First-principles data

With PBEsol, we obtain for α-Ca a cell volume per atom of 40.6 Å³/atom. Measurements on Ca (Fm-3m) find a volume of 43.34 Å³/atom (diffraction).
Calculations on Pb2TeSe (space group P4/mmm) with GFN1-xTB (tight binding) yield a cell volume per atom of 28.2 Å³/atom.
Calculations on Fe2PdPt5 (space group Fmmm) with PBE yield a cell volume per atom of 14.8 Å³/atom.
With PBE, we obtain for rocksalt NbC a cell volume per atom of 11.3 Å³/atom. When NbC (Fm-3m) is measured, the volume is 11.16 Å³/atom (diffraction).